First-principles data

Bi1 Br6 Cs1 Ge1 (P312, No. 149) by HISS -> calculated band gap 3.9 eV
Bi1 O6 Pb2 Sc1 (R-3, No. 148), +0.75% uniaxial strain parallel to [0001] by HSE12 -> calculated band gap 3.2 eV
Co1 Ge2 (C2/m, No. 12), +1% equibiaxial strain in (001) by PBEsol -> calculated band gap 0.0 eV; vs experiment: unstrained Co1 Ge2 (phase not stated): band gap 0 eV (metallic, no gap)
ordered Rb<sub>0.5</sub>Cs<sub>0.5</sub>ScS<sub>2</sub> (P-6m2, No. 187) by DD-RSH-CAM -> calculated band gap 3.3 eV
rhombohedral beta-CuCNS by HSE06 -> calculated band gap 3.4 eV; vs experiment: band gap 3.6 eV (beta, hexagonal (rhombohedral), powder, UV-visible absorption)
C<sub>10</sub>H<sub>2</sub>CuF<sub>12</sub>O<sub>4</sub> (P-1, No. 2), under 3 GPa pressure by optB86b-vdW+U+SOC -> calculated band gap 2.1 eV
ordered Hf<sub>2</sub>In<sub>0.5</sub>Ga<sub>0.5</sub> (C2/m, No. 12), at the lattice parameters of Ti<sub>4</sub>InGa by r²SCAN -> calculated band gap 0.0 eV
C<sub>5</sub>H<sub>7</sub>N<sub>11</sub>O<sub>6</sub> (P-1, No. 2), under 1 GPa pressure by SCAN+rVV10 -> calculated band gap 1.8 eV
C14H14I6Sn (Cc) by B3PW91 -> calculated band gap 1.6 eV
C10 Hg1 Mn2 O10 (P-1, No. 2) by sX-LDA -> calculated band gap 3.2 eV
ordered Sn<sub>0.8</sub>Ge<sub>0.2</sub>Te (I4/mmm, No. 139) by HSE06 -> calculated band gap 0.3 eV
Ba2 Cd2 Cu2 Te5 (P1, No. 1), P1 site ordering, fraction of unlike pairs = 59% by r²SCAN -> calculated band gap 0.9 eV
Ag1 Fe1 O4 (I-4, No. 82), +0.8% equibiaxial strain in (100) by HSE06 (remark: doubtful) -> calculated band gap 0.6 eV
Ni3AgIn2Bi (Cm) by BLYP -> calculated band gap 0.0 eV
In2Al3As4Bi (I-4m2) by mTASK -> calculated band gap 1.6 eV
AlB2P3 (P63mc) by HSE06 -> calculated band gap 0.9 eV
Co1 Mo1 Nb1 (P1, No. 1) by HSE06 -> calculated band gap 0.0 eV
O3 Sb2 (P2<sub>1</sub>/m, No. 11) by r2SCAN+D4 -> calculated band gap 3.3 eV; vs experiment: O3 Sb2 (phase not stated): band gap 4.2 eV
Ru2Ni4CoCu (C222) by HSE06 -> calculated band gap 0.0 eV
La3 Lu1 Ni4 Sn2 (Amm2, No. 38) by HSE06 -> calculated band gap 0.0 eV
Co1 Fe5 Ni3 Pt1 (P4mm, No. 99), +0.8% equibiaxial strain in (001) by PBEsol -> calculated band gap 0.0 eV
Cd1 Se5 Sn4 (I4/m, No. 87), +0.75% equibiaxial strain in (001) by HSE06 -> calculated band gap 0.2 eV
MnFeZn4 (Immm), +1.12% shear strain between [100] and [001] by HISS -> calculated band gap 0.0 eV
Lu1 Na2 Sc1 Te4 (P2/m, No. 10) by HSE06 -> calculated band gap 1.7 eV
Al4 As4 Te1 Zn1 (R3m, No. 160) by HSE06 -> calculated band gap 1.9 eV
Hf2 Sn1 Te10 V2 (P-3m1, No. 164) by PBEsol+DMFT -> calculated band gap 0.0 eV
corundum-type In<sub>2</sub>O<sub>3</sub> (R-3c, No. 167), +2.25% [0001]/[1-100] shear strain by r²SCAN -> calculated band gap 1.7 eV; vs experiment: unstrained In2O3 (rhombohedral (corundum-type), from the matched diffraction card and hexagonal indexing, R-3c): optical gap 3.08 eV (powder, UV-visible absorption)
ordered Ba<sub>1.5</sub>Sr<sub>0.5</sub>GeO<sub>4</sub> (Amm2, No. 38), +3% [100]/[010] shear strain by HSE06 -> calculated band gap 4.3 eV
Ge1 Pd1 S1 (Pca2<sub>1</sub>, No. 29), +1.5% equibiaxial strain in (010) by r²SCAN -> calculated band gap 0.2 eV
C1 Ga1 V3 (Pm-3m, No. 221), at the lattice parameters of Ti<sub>3</sub>GaC by r2SCAN+SOC -> calculated band gap 0.0 eV
C6N6O3 (P21) by BEEF-vdW -> calculated band gap 2.6 eV
Al3 Ni3 Ru2 Si2 (Amm2, No. 38), +3% equibiaxial strain in (001) by HISS -> calculated band gap 0.0 eV